crystal, space group, system, experiment, functional, remark, result
ScInN2, P-3m1, -, -, LDA, -, effective mass of electrons 0.35 m_0
GeVCSn, Pmm2, lattice parameters set to GeSiCSn values, -, PBEsol, -, DOS within ~0.2 eV of E_F 0.624 states/eV per atom; ⟨v_F⟩ 3.900 10⁵ m/s
In3Ga2AlP6, C2, -, -, PBEsol, -, formation energy -0.32 eV per atom
Fe2MnNi, R-3m, -, -, SevenNet-0 (machine-learned potential), -, formation energy 0.02 eV per atom
NaSbO2, P4mm, +1% biaxial strain in the (110) plane, -, MS2, -, calculated band gap 1.10 eV
beta-CuCl, -, "(0001) biaxial strain, ε = +2%", -, PBE, -, E_strain 2.840 meV atom⁻¹; mean biaxial stress (tension positive) 1.311 GPa
GaAlAsSb, Pmm2, -2% biaxial strain in the (001) plane, -, LDA, -, atomic volume 24.6 Å³/atom
Sn2Si3C4Ge, R3m, at 3 GPa, -, optB88-vdW, -, atomic volume 14.7 Å³/atom
ordered Zr0.75Ti0.25O2, C222, -, -, r2SCAN, doubtful: it includes the strain energy of another functional's geometry, formation energy -3.63 eV per atom
AlB3N4, Pmm2, -, -, PBEsol+D3(BJ), -, calculated band gap 2.24 eV
Cu3O2Se, P-6m2, -, -, PBEsol, -, ρ 6.255 g/cm³; nearest-neighbor distance averaged over all atoms 1.933 Å; lattice parameter a 3.466 Å; unit-cell edge length c 15.39 Å; mean first-shell distance ⟨R⟩ for the O site 2.022 Å
MoC, F-43m, -, -, SevenNet-0 (machine-learned potential), -, atomic volume 12.9 Å³/atom
HfSn3O8, Cmmm, on the lattice of HfTi3O8, -, HSE06, -, calculated band gap 5.17 eV
AgCuPdSn, Pm, -, -, PBEsol, -, calculated band gap 0.00 eV
TaCoAl, Cmmm, -, -, MACE-MPA-0 (machine-learned potential), -, modulus of rigidity (Hill average) 50.42 GPa; Young's modulus (Voigt–Reuss–Hill average) 137.9 GPa; Hill-averaged Poisson ratio 0.368; longitudinal sound speed in the polycrystalline material 4.825 km s⁻¹; isotropic aggregate V_S 2.207 km s⁻¹; θ_D from the mean sound velocity 305.3 K
ordered In0.5Ga0.5P, P3m1, "(0001) biaxial strain, ε = +4.5%", "unstrained In0.5Ga0.5P (alloy, F-43m): highest zone-centre phonon 372 cm⁻¹ (infrared transmission)", PBE, without LO-TO splitting, highest optical phonon frequency at Γ 338 1/cm
SrLaGaO4, I4mm, "(110) biaxial strain, ε = +1.5%", -, PBEsol, -, calculated smallest direct gap 3.403 eV
Ga3B2As5, R3m, -, -, PET-OMat-S (machine-learned potential), -, atomic volume 19.7 Å³/atom
CuMnO2, P-1, -, -, vdW-DF-cx, -, magnetic moment 0.00 μ_B/atom
CuPt-ordered GaAs0.5Sb0.5, R3m, lattice parameters set to Al2AsSb values, -, PBE, doubtful, DOS within ~0.2 eV of E_F 0.031 states/eV per atom
Cr3GaO, Pm-3m, under an applied pressure of 15 GPa, -, PBEsol, -, lattice parameter a 3.716 Å; ρ 7.821 g/cm³; nearest-neighbor distance averaged over all atoms 2.012 Å; shortest bond length from O to its first coordination sphere 1.858 Å; longest O bond length in the first coordination shell 1.858 Å; volume strain ε_V -5.294 %
In4AlP2Sb3, Imm2, "(001) biaxial strain, ε = -1%", -, PBE0, -, calculated smallest direct gap 1.197 eV
TiYAl2O6, P4/mmm, -, -, MACE-MPA-0 (machine-learned potential), without LO-TO splitting, highest optical phonon frequency at Γ 854 1/cm
Ge2N2O, Cmc21, "(001) biaxial strain, ε = +1%", "Ge2N2O (Cmc21): a = 9.312, b = 5.755, c = 5.105 Å (time-of-flight neutron diffraction, on the paper's own axes)", PBEsol, -, lattice parameter a 9.439 Å; unit-cell parameter b 5.843 Å; unit-cell edge length c 5.118 Å; ρ 4.454 g/cm³; nearest-neighbor distance averaged over all atoms 1.794 Å; shortest bond length from O to its first coordination sphere 1.771 Å